Calculations on SrAg4Sb2 (R-3m) (+2% uniaxial strain along [11-20]) with DFT (r2SCAN) (remark: without LO-TO splitting) yield a top zone-centre optical mode of 137 cm^-1.
Calculations on AsPd₅Zn (P4/mmm, #123) (at the lattice parameters of Pd₅ZnP) with DFT-PBEsol (remark: without LO-TO splitting) yield a top zone-centre optical mode of 276 cm^-1.
With DFT-PBEsol, we obtain for CGeNbZr (P3̄m1, #164) (remark: without LO-TO splitting) a top zone-centre optical mode of 623 cm^-1.
With DFT-PBEsol, we obtain for ordered Sn₀.₅Ge₀.₅ (P3̄m1, #164) (under 4 GPa) (remark: without LO-TO splitting) a top zone-centre optical mode of 250 cm^-1.
With hybrid DFT (HSE06), we obtain for VPd2 (Immm) (-0.8% uniaxial strain along [001]) (remark: without LO-TO splitting) a top zone-centre optical mode of 231 cm^-1.
Calculations on Cu₂Ga₂SSe₃ (C2, #5) (under 2 GPa) with PET-OMat-S+D3(BJ) (machine-learned potential) (remark: without LO-TO splitting) yield a top zone-centre optical mode of 340 cm^-1.
Calculations on RuSn₂ (I4/mcm, #140) ((110)-plane biaxial strain: -2%) with PET-OMAD-S (machine-learned potential) (remark: without LO-TO splitting) yield a top zone-centre optical mode of 250 cm^-1.
Calculations on CdN₂Si (I4̄2d, #122) (under 15 GPa) with DFT (LDA) (remark: without LO-TO splitting) yield a top zone-centre optical mode of 984 cm^-1.
Calculations on L12 Pt3Sn (Pm-3m) (+0.5% biaxial strain in the (111) plane) with MACE-MPA-0 (machine-learned potential) (remark: without LO-TO splitting) yield a top zone-centre optical mode of 159 cm^-1.
With PET-OMat-S (machine-learned potential), we obtain for CoInSc₂ (P4/mmm, #123) ((100)-plane biaxial strain: -0.5%) (remark: without LO-TO splitting) a top zone-centre optical mode of 263 cm^-1.
With PET-MAD-S 1.6 (machine-learned potential), we obtain for AgSiZr₂ (P4/mmm, #123) (remark: without LO-TO splitting) a top zone-centre optical mode of 342 cm^-1.
Calculations on CaCu₂S₂Se₂Si (Fmm2, #42) with DFT-PBEsol (remark: doubtful: it relaxed to a cell whose proportions differ from the given one's by over 8%; without LO-TO splitting) yield a top zone-centre optical mode of 497 cm^-1.
Calculations on CGe₄Si₅ (I4̄m2, #119) with hybrid DFT (HSE06) (remark: without LO-TO splitting) yield a top zone-centre optical mode of 579 cm^-1.
With DFT (r2SCAN), we obtain for Zn2GeTe4 (I-42m) (+1.5% uniaxial strain along [100]) (remark: without LO-TO splitting) a top zone-centre optical mode of 225 cm^-1.
With PET-OMAD-S (machine-learned potential), we obtain for TaNi2Si2 (I4/mmm) (remark: without LO-TO splitting) a top zone-centre optical mode of 560 cm^-1.
Calculations on Li₃Sn (Fm3̄m, #225) (under 3 GPa) with DFT-PBEsol (remark: without LO-TO splitting) yield a top zone-centre optical mode of 399 cm^-1.
Calculations on Cl₄InK₂Rb (P2/m, #10) ((001)-plane biaxial strain: -0.75%) with DFT-PBEsol (remark: without LO-TO splitting) yield a top zone-centre optical mode of 149 cm^-1.
Calculations on IrSn2 (Fm-3m) with DFT (r2SCAN) (remark: without LO-TO splitting) yield a top zone-centre optical mode of 150 cm^-1.
When C6Sr (stage-1 graphite intercalation compound, P63/mmc) is measured, the highest zone-centre phonon is 1510 cm⁻¹ (300 K, micro-Raman). With HSEsol, we obtain for C₆Sr (R3̄m, #166) (remark: without LO-TO splitting) a top zone-centre optical mode of 1485 cm^-1.
Calculations on MgO₆P₂ (P3̄1m, #162) with hybrid DFT (HSE06) (remark: without LO-TO splitting) yield a top zone-centre optical mode of 934 cm^-1.
With DFT-PBEsol, we obtain for Al₃InP₂Sb₂ (P3m1, #156) (uniaxial ε_[11̄00] = +1.5%, ε⊥ = 0) (remark: without LO-TO splitting) a top zone-centre optical mode of 416 cm^-1.
Calculations on AuCu₄Zr (F4̄3m, #216) ((111)-plane biaxial strain: -0.8%) with DFT (r2SCAN) (remark: without LO-TO splitting) yield a top zone-centre optical mode of 335 cm^-1.
Calculations on InPdZr (P6₃/mmc, #194) with hybrid DFT (HSE06) (remark: without LO-TO splitting) yield a top zone-centre optical mode of 245 cm^-1.
Calculations on Ga4Al2As5Sb (P3m1) with PET-OMat-S (machine-learned potential) (remark: without LO-TO splitting) yield a top zone-centre optical mode of 345 cm^-1.